Calculated properties

Crystal; Symmetry; Theory; E_form [eV atom⁻¹]; measured
SrAlSbTe; P3m1; r2SCAN; -0.94; -
HgBr2; P42/mnm; r2SCAN+rVV10; -0.51; HgBr2 (Cmc21): formation enthalpy = -41 kcal/mol
Na2Ta3O6; P6322; r2SCAN+rVV10; -2.60; -
WO3; Ima2; r2SCAN; -2.29; WO3 (P21/c): formation enthalpy = -842.9 kJ/mol
Tl2FeGaS4; C2; r2SCAN+rVV10; -0.59; -
Al2SnO5; Cmcm; r2SCAN; -2.67; -
ZrGeTe3Se; C2/m; r2SCAN+rVV10; -0.69; -
KScTe2; P3m1; r2SCAN+rVV10; -1.36; -
AgBi5Te8; C2/m; r2SCAN+rVV10; -0.22; -
Tb2FeN3; Immm; r2SCAN; -1.41; -
UIr2B2C; I4/mmm; r2SCAN; -0.56; -
Zr3V2Si3C; P63/mcm; r2SCAN; -0.86; -
BaLa2ON2; Cm; r2SCAN; -1.88; -
Tc3As7; Cmcm; r2SCAN; -0.01; -
CsIn2AsS2; P-4m2; r2SCAN+rVV10; -0.87; -
ScRhSn; Pnma; PBE; -0.78; -
BaAu2O4; I41/a; r2SCAN; -1.22; -
LaIr2Si2; I4/mmm; r2SCAN; -1.12; -
NiSi3P4; I-42m; r2SCAN+rVV10; -0.30; -
β-Ga2Se3; -; optB86b-vdW; -0.56; Ga2Se3 (phase not stated): formation enthalpy = -406 kJ/mol
La6Ge3I5; C2/m; r2SCAN+rVV10; -1.45; -
UV2O8; Pnma; r2SCAN+rVV10; -2.78; -
Sr2TaO4; I4/mmm; r2SCAN+rVV10; -3.12; -
LiIr2Zn2; R-3m; r2SCAN+rVV10; -0.10; -
PrIr2B2; Fddd; r2SCAN; -0.83; -
LaPtCd2; Cmcm; r2SCAN; -0.76; -
HoLuO3; Pnma; r2SCAN; -3.82; -
Li2Cu; I4/mmm; r2SCAN; 0.05; -
CsAuCl3; I4/mcm; rev-vdW-DF2; -1.20; -
Ca2MgTl3; P4/mmm; PBE; -0.31; -
TiNb8C8; P-31m; PBEsol; -0.71; -
Hg6Si2O7; C2/m; r2SCAN; -1.41; -